Simulation summary

Q: What does r²SCAN+rVV10 give for CsRb₂As (cesium rubidium arsenide) [Fm3̄m]?
A: The bulk modulus is 16 GPa.

Task: estimate the GGA-PBE result for perovskite EuNiO₃ [Pnma].
Answer: bulk modulus 166 GPa
In experiments on it, the bulk modulus is 195 GPa (distorted perovskite, refined as orthorhombic Pbnm, 8 K, synchrotron powder XRD).

Q: What does r²SCAN give for the Th-Zn-Al compound Th₂ZnAl₃ [P6/mmm]?
A: The bulk modulus is 90 GPa.

Task: estimate the r²SCAN result for NiAs-type VP [P6₃/mmc] (without spin polarization).
Answer: bulk modulus 177 GPa